Computed values

* Co₂NiCu₂ intermetallic [P3m1], uniaxial strain ε = -0.75% along [0001]: PET-OMat-S (machine-learned potential) V/N 11.2 Å³/atom
* tin zinc oxide (Sn₇ZnO₈) [Cm]: rev-vdW-DF2 V/N 17.1 Å³/atom
* SrRuO3 [Cmcm], at 5 GPa: PET-OMAD-S (machine-learned potential) V/N 11.5 Å³/atom [observed: SrRuO3 (Pnma) at ambient pressure: volume 12.08 Å³/atom (diffraction)]
* ilmenite-type ZnGeO3 [R-3], at 1.5 GPa: PBEsol V/N 9.8 Å³/atom
* beta-zirconium nitride iodide, biaxially strained by -0.5% in the (0001) plane: r2SCAN+rVV10 V/N 21.0 Å³/atom
* manganese nickel selenide (MnNiSe₂) [R3̄m]: MACE-MPA-0 (machine-learned potential) V/N 17.8 Å³/atom
* Hf₂ZrSiO₈ [Pmm2]: SevenNet-0 (machine-learned potential) V/N 10.8 Å³/atom
* MoAu₇ intermetallic [Im3̄m]: r²SCAN V/N 17.8 Å³/atom
* calcium zinc iron oxide (CaZnFe₄O₈) [R3m]: PET-OMat-S (machine-learned potential) V/N 11.8 Å³/atom
* iron nickel sulfide (FeNi₃S₈) [R3̄]: PBEsol V/N 13.7 Å³/atom
* Cu₆GaSn intermetallic [Pmm2]: PBEsol V/N 13.0 Å³/atom
* Pb₂SSe [P4/mmm], biaxially strained by +1.2% in the (001) plane: PET-MAD-S 1.6 (machine-learned potential) V/N 28.7 Å³/atom
* Pb₂Sn₂Se₃S [I4/mmm], at 2 gigapascals: r2SCAN+rVV10 V/N 26.5 Å³/atom
* B2 cesium chloride: PBE V/N 37.1 Å³/atom [observed: volume 34.84 Å³/atom (diffraction)]
* LaNiGa₂ intermetallic [Cmmm], at 3 gigapascals: PBEsol V/N 18.6 Å³/atom
* In₃GaAsSb₃ [Pmm2]: PET-OMAD-S (machine-learned potential) V/N 31.4 Å³/atom
* ZnCdGeSiO6 [R3]: PET-OMat-S (machine-learned potential) V/N 10.7 Å³/atom
* Mg2Cd3Zn3O8 [P3m1], +1.2% uniaxial strain along [0001]: LDA V/N 13.0 Å³/atom
* CoCuAl₄ intermetallic [I422]: MACE-MPA-0 (machine-learned potential) V/N 14.2 Å³/atom
* hafnium zirconium nitride (Hf₃ZrN₄) [C2/m], biaxially strained by -2% in the (010) plane: MACE-MPA-0 (machine-learned potential) V/N 11.5 Å³/atom
* PtCo₂Ni intermetallic [P3m1]: PET-OMat-S (machine-learned potential) V/N 12.3 Å³/atom
* LaMnMg₂ intermetallic [P4/mmm]: PBEsol V/N 22.6 Å³/atom
* defect chalcopyrite zinc indium selenide, biaxially strained by -1% in the (001) plane: PET-OMAD-S (machine-learned potential) V/N 26.2 Å³/atom [observed: unstrained ZnIn2Se4 (I-4): volume 26.60 Å³/atom (diffraction)]
* AlB₃N₄ [P6̄m2]: LDA V/N 9.8 Å³/atom